With r2SCAN meta-GGA, we obtain for Co4 Ge5 Ta1 in No. 123 a D(E) averaged from about 0.2 eV below to about 0.2 eV above E_F of 0.360 states/eV per atom, a spin polarization P close to the Fermi level of 5.29 % and a highest spin magnetic moment among all atomic sites of 1.009 μ_B.

Calculations on HfZr in P-6m2 with r2SCAN meta-GGA yield a lowest optical phonon frequency at Γ (imaginary shown as negative) of 93.15 1/cm.

With r2SCAN meta-GGA, we obtain for Ti2 Zn1 Zr2 in No. 65 a theoretical density of 5.991 g/cc, an average nearest-neighbour interatomic distance of 2.918 angstrom, a length of lattice vector a of 4.334 angstrom, a length of lattice vector b of 20.52 angstrom, a length of lattice vector c of 4.283 angstrom and a mean bond length between the Zn site and its 12 nearest neighbours of 2.918 angstrom.

With DFT-LDA, we obtain for C4H5BrN2O in No. 2 a theoretical energy band gap of 3.72 eV.

Calculations on Cd5 Mg1 S2 Te4 in No. 156 with DFT (PBEsol) yield a G_H of 13.74 GPa, a Hill-averaged Young's modulus of 37.40 GPa, a single-crystal elastic constant C11 of 63.51 GPa, a single-crystal elastic constant C12 of 36.70 GPa and a single-crystal elastic constant C13 of 32.23 GPa.

Calculations on Pb1 S1 Se3 W1 in No. 6 with r²SCAN+rVV10 yield a D(E) averaged from about 0.2 eV below to about 0.2 eV above E_F of 0.226 states/eV per atom.

With r2SCAN meta-GGA, we obtain for Al3 Cu1 Ir1 Ni1 Y3 in No. 189 a D(E) averaged from about 0.4 eV below to about 0.4 eV above E_F of 0.740 states/eV per atom.

Calculations on C2 Cu2 N2 O1 S1 in No. 6 with rev-vdW-DF2 yield a formation energy of -0.07 eV per atom.

Calculations on V2Pd3 in I4/mmm (+3% uniaxial strain along [110]) with MEAM (force field) yield an energy difference ΔE with respect to the unstrained lattice of 4.169 meV atom⁻¹ and an applied uniaxial stress (σ > 0 for tension) of 3.080 GPa.

With r2SCAN meta-GGA, we obtain for L12 Fe3Ga (-0.75% uniaxial strain along [111]) a cell volume per atom of 12.2 Å³ per atom. As measured, unstrained Fe3Ga (Pm-3m) has a volume of 12.67 Å³/atom (diffraction).

Calculations on strontium zirconium selenide in No. 62 with r2SCAN meta-GGA yield a d_max from Sr to its first coordination shell of 3.460 angstrom.

Calculations on La5 Si4 in No. 12 with HSE06 hybrid DFT yield a D(E) averaged from about 0.2 eV below to about 0.2 eV above E_F of 0.593 states/eV per atom.